First-principles data

formula  space group  system  method  remark  result  measured
N6 Nb3 Ta2 V1  P3m1  +1% uniaxial strain along [1-100]  DFT (PBEsol)  -  mean transverse strain -0.237 %  -
ordered Si2.5Ge0.5P4  Pm  -  PET-OMAD-S (machine-learned potential)  -  lowest optical phonon at the zone centre (negative if imaginary) -161.5 cm⁻¹  -
Ba1 Hf2 O6 Pb1  P4/mmm  at 10 GPa  DFT (r2SCAN)  doubtful  hole mass (harmonic mean over directions) 1.484 m_e  -
Hf1 O6 Pb1 Sr2  I4/m  -  DFT (PBEsol)  doubtful  hole mass (harmonic mean over directions) 1.380 m_e  -
C  -  sheet, +0.8% biaxial strain in its plane  DFT (r2SCAN)  -  lowest optical phonon at the zone centre (negative if imaginary) 887.1 cm⁻¹  -
Ge1 In1 Sb3 Sn1 Te8  Pm  -  DFT (r2SCAN)  -  mean distance from the In site to its 6 nearest neighbours 3.052 Å  -
ordered ZnS0.5Se0.5  P3m1  -  DFT (LDA)  -  hole mass (harmonic mean over directions) 0.335 m_e  -
Fe2Co2N  P4/mmm  +1.6% biaxial strain in the (001) plane, other dimensions held  DFT (r2SCAN)  -  magnetic moment 1.78 μB per atom  -
Nb1 O5 Ta1  P2/m  -  DFT (LDA)  -  electron effective mass 1.37 electron masses  -
Br1 Cl2 K3  I4/mmm  +3% uniaxial strain along [110], other dimensions held  PET-OMAD-S (machine-learned potential)  -  lowest optical phonon at the zone centre (negative if imaginary) 39.75 cm⁻¹  -
Al1 Ga1 In1 N3  Imm2  -  DFT (PBEsol)  -  volume 10.2 Å³ per atom  -
L12 Ni3Ge  Pm-3m  at 2 GPa  PET-OMAD-S (machine-learned potential)  without LO-TO splitting  highest zone-center phonon 298 cm⁻¹  -
In1 O6 Sc2 Y1  R3  +1% biaxial strain in the (0001) plane  DFT (r2SCAN)  -  lattice constant a 5.553 Å; lattice constant c 14.35 Å; density 5.065 g/cm³; mean distance to the nearest neighbour 2.106 Å; shortest distance from Sc to its first shell of neighbours 2.073 Å; longest distance from Sc to its first shell of neighbours 2.219 Å  -
ordered TiSi0.5Ge0.5O4  Imm2  on the lattice of Sn2SiGeO8  DFT (r2SCAN)  -  hole mass (harmonic mean over directions) 1.741 m_e  -
Ag2 Cl5 Na3  C2/m  +1.5% uniaxial strain along [001], other dimensions held  PET-OMat-S (machine-learned potential)  -  energy relative to the unstrained cell 0.698 meV/atom; uniaxial stress, positive in tension 0.656 GPa  -
ordered In0.5Ga0.5P0.75As0.25  Pmm2  -2% uniaxial strain along [100]  DFT (PBEsol)  -  volume 23.0 Å³ per atom  -
Nb1 S8 W3  Cm  -  rev-vdW-DF2  -  density of states within about 0.4 eV of the Fermi level 0.319 states/eV per atom  -
AlB2-type ScB2  P6/mmm  +2% uniaxial strain along [11-20]  SevenNet-l3i5 (machine-learned potential)  -  energy relative to the unstrained cell 4.203 meV/atom; uniaxial stress, positive in tension 6.636 GPa  -
Al3 Ni1 Ru3  Cm  -  DFT (PBE)  -  density of states within about 0.2 eV of the Fermi level 0.680 states/eV per atom  -
cubic perovskite SrCoO3  Pm-3m  -1% biaxial strain in the (111) plane  DFT (PBEsol)  -  magnetic moment 0.49 μB per atom  unstrained SrCoO3 (cubic perovskite, Pm-3m): saturation moment per atom = 0.5 μB
ordered Ba0.5Ca0.5TiO3  P4/mmm  +0.5% uniaxial strain along [110]  B3LYP  -  theoretical band gap 3.57 eV  -
C1 N1 Ta1 Ti1  P4/mmm  -  revPBE  -  density of states within about 0.2 eV of the Fermi level 0.354 states/eV per atom; mean Fermi velocity 7.760 10⁵ m/s  -
cubic CsCdCl3  -  -  DFT (PBEsol)  -  volume 28.1 Å³ per atom  volume = 28.12 Å³/atom (diffraction)
Ti2Nb2CN3  Pmmm  +2% biaxial strain in the (100) plane, other dimensions held  RPBE  doubtful: the k-mesh, or the interpolation on it, may be too coarse  density of states within about 0.2 eV of the Fermi level 0.418 states/eV per atom  -
ordered Hf0.5Zr0.5TaSi2  Pmm2  -1% biaxial strain in the (001) plane  PET-OMat-S (machine-learned potential)  -  volume 17.1 Å³ per atom  -
Fe1 Ga7 Gd2  P4mm  -  PBE+U  -  volume 19.2 Å³ per atom  -
Li1 Sc1 Te2  R3m  -  SevenNet-0 (machine-learned potential)  -  elastic constant C44 6.68 GPa  -
Co11 Nb5  P4mm  -  MACE-MPA-0 (machine-learned potential)  -  volume 12.8 Å³ per atom  -
Re2S2SeTe  P3m1  -  PBE+D3(BJ)  -  volume 19.0 Å³ per atom  -
B1 In1 N1 P1  P3m1  at 8 GPa  PBE0  -  theoretical smallest direct gap 1.530 eV  -
Ga2 S2 Te1  I41md  +3.6% biaxial strain in the (001) plane  r2SCAN+D3(BJ)  -  energy relative to the unstrained cell 13.58 meV/atom; mean in-plane stress, positive in tension 2.390 GPa  -
In2Ga2AlAs5  Imm2  -  PET-MAD-S 1.6 (machine-learned potential)  -  volume 25.0 Å³ per atom  -